Calculated properties

formula; space group; functional; result; measured
MgZnGe3Te5; R3m; r2SCAN with independent particles and HSE06's gap, at long wavelengths; "IPA birefringence Δn(0) in the static limit 0.496; zero-frequency IPA refractive index n(0) 4.16"; -
Ga2Te5; I4/m; an independent-particle absorption spectrum (r2SCAN+rVV10, shifted to HSE06's gap); "IPA birefringence Δn(0) in the static limit 0.740; polarization anisotropy of the absorption onset 0.40 eV; zero-frequency IPA refractive index n(0) 3.63; IPA optical dielectric constant 13.20; maximum theoretical power conversion efficiency (PCE) of a solar absorber layer 50 nm thick 16.3 %; theoretical absorption onset offset E_onset − E_g 0.10 eV"; -
FeO4Os; I41md; r2SCAN+U with independent particles and r2SCAN+U's gap, at long wavelengths; "IPA birefringence Δn(0) in the static limit 0.253; zero-frequency IPA refractive index n(0) 3.50"; -
Lu2O7Pb4; P-42m; r2SCAN with independent particles and HSE06's gap, at long wavelengths; "IPA birefringence Δn(0) in the static limit 0.110; zero-frequency IPA refractive index n(0) 2.34"; -
KTe6YZr2; P-31m; an independent-particle absorption spectrum (r2SCAN, shifted to HSE06's gap); "IPA birefringence Δn(0) in the static limit 0.708; polarization anisotropy of the absorption onset 0.53 eV; zero-frequency IPA refractive index n(0) 2.99; IPA optical dielectric constant 8.92; maximum theoretical power conversion efficiency (PCE) of a solar absorber layer 100 nm thick 14.7 %; theoretical absorption onset offset E_onset − E_g 0.59 eV"; -
SrCuO2; Cmcm; r2SCAN+U with independent particles and r2SCAN+U's gap, at long wavelengths; "IPA birefringence Δn(0) in the static limit 0.776; zero-frequency IPA refractive index n(0) 2.29"; -
O20YZr9; P1; an independent-particle absorption spectrum (r2SCAN, shifted to HSE06's gap); "IPA birefringence Δn(0) in the static limit 0.083; polarization anisotropy of the absorption onset 0.04 eV; zero-frequency IPA refractive index n(0) 2.20; IPA optical dielectric constant 4.85; maximum theoretical power conversion efficiency (PCE) of a solar absorber layer 100 nm thick 12.1 %; theoretical absorption onset offset E_onset − E_g 0.04 eV"; -
CuO; I41/acd; r2SCAN+U with independent particles and r2SCAN+U's gap, at long wavelengths; "IPA birefringence Δn(0) in the static limit 0.456; zero-frequency IPA refractive index n(0) 2.86"; "CuO (C2/c): refractive index 2.63 (at 589 nm, 298 K); CuO (tenorite, C2/c): size of the birefringence 0.54 (single crystal)"
K3LiCuSiAs3; P21/m; r2SCAN with independent particles and HSE06's gap, at long wavelengths; "IPA birefringence Δn(0) in the static limit 0.832; zero-frequency IPA refractive index n(0) 2.75"; -
NbO3Rb; P4mm; r2SCAN with independent particles and HSE06's gap, at long wavelengths; "IPA birefringence Δn(0) in the static limit 0.113; zero-frequency IPA refractive index n(0) 2.17"; -
GaGeSe; R-3m; r2SCAN+D4 with independent particles and HSE06's gap, at long wavelengths; "IPA birefringence Δn(0) in the static limit 0.039; zero-frequency IPA refractive index n(0) 3.00"; -
InKTe2; I4/mcm; r2SCAN with independent particles and HSE06's gap, at long wavelengths; "IPA birefringence Δn(0) in the static limit 0.291; zero-frequency IPA refractive index n(0) 2.63"; -
Ac3O7Rh; Cmcm; an independent-particle absorption spectrum (r2SCAN, shifted to HSE06's gap); "IPA birefringence Δn(0) in the static limit 0.125; polarization anisotropy of the absorption onset 0.00 eV; zero-frequency IPA refractive index n(0) 2.60; IPA optical dielectric constant 6.74; maximum theoretical power conversion efficiency (PCE) of a solar absorber layer 50 nm thick 16.9 %; theoretical absorption onset offset E_onset − E_g 0.16 eV"; -
As3CuRb2SiZn; Pm; r2SCAN with independent particles and HSE06's gap, at long wavelengths; "IPA birefringence Δn(0) in the static limit 1.142; zero-frequency IPA refractive index n(0) 2.81"; -
Se2W; P-6m2; r2SCAN with independent particles and HSE06's gap, at long wavelengths; "IPA birefringence Δn(0) in the static limit 0.638; zero-frequency IPA refractive index n(0) 3.32"; "Se2W (P63/mmc): refractive index 4.5; Se2W (layered, uniaxial, P63/mmc): size of the birefringence 1.34 (at 1550 nm, optically negative, spectroscopic ellipsometry)"
DyN2STa; P3m1; r2SCAN with independent particles and G0W0's gap, at long wavelengths; "IPA birefringence Δn(0) in the static limit 0.054; zero-frequency IPA refractive index n(0) 2.84"; -